Within DFT-PBE, a two-dimensional (2D) nanosheet of 1T-PtSe2 (space group P-3m1) (1 ML) is found to have an electron affinity of 4.32 eV.
The (101) face of ordered Hf0.5Zr0.5N (space group I4_1/amd) (thickness t = 8.1 Å) was studied in DFT-PBEsol, where its surface energy γ equals 2.40 J/m^2.
Within RPBE, Rb_Cs in vacancy-ordered double perovskite Cs2SnCl6 (1 in every 8 substituted) (remark: doubtful: it includes the strain energy of another functional's geometry) is found to have a ΔE_sub of 0.28 eV.
A two-dimensional (2D) nanosheet of TiSnS2Se2 (space group P2/m) (2 ML) was studied in r2SCAN+rVV10, where its E_vac − EF equals 6.14 eV.
Ti4NiPt3Si4 (space group P-43m) was studied in DFT-PBEsol, where its CBM effective mass equals 1.35 m₀.
Within revPBE, the (100) face of orthorhombic NiSi (space group Pnma) (thickness t = 7.8 Å) is found to have a calculated E_gap of 0.00 eV. In the lab, bulk NiSi (Pnma) shows a band gap of 0 eV (a metal, no gap).
A two-dimensional (2D) nanosheet of GeSb2Te4 (space group R3m) (2 ML) was studied in DFT-HSE06 (remark: doubtful: the gap is so narrow that the bands may be crossed or inverted), where its calculated E_gap equals 0.07 eV.
Within DFT-PBEsol, the (100) face of Ni2Cu (space group I4/mmm) (thickness t = 6.2 Å) is found to have a calculated E_gap of 0.00 eV.
The (11-20) face of CoCu (space group P-6m2) (thickness t = 3.7 Å) was studied in DFT-PBEsol, where its total magnetic moment per atom equals 0.90 μB per atom.
MnP-type PdGe (space group Pnma) was studied in DFT-PBEsol, where its volume equals 15.8 A^3/atom. Experiment gives PdGe (Pnma) a volume of 15.75 Å³/atom (diffraction).
Within HSE06@PBE, the (110) face of ZnO (space group F-43m) (thickness t = 9.7 Å) is found to have a calculated E_gap of 2.80 eV. As measured, bulk ZnO (zinc blende, F-43m) has a band gap of 3.27 eV.
Within DFT (LDA), the (100) face of IrSbS (space group Pmn2_1) (thickness t = 5.8 Å) is found to have a surface energy γ of 1.71 J/m^2.
Zr2Au (space group I4/mmm) was studied in DFT-PBE, where its formation enthalpy equals -0.43 eV per atom.
The (100) surface of orthorhombic NiGe (space group Pnma) (8.1 Å film) was studied in DFT-PBE, where its N(E) within ~0.2 eV of EF equals 0.574 states/eV per atom.
The (100) face of PdAuSn8 (space group C222) (thickness t = 9.9 Å) was studied in DFT-PBE, where its surface energy γ equals 0.56 J/m^2.
Within DFT-PBEsol, CoNiSi4 (space group P4/mmm) is found to have a N(E) within ~0.4 eV of EF of 0.192 states/eV per atom.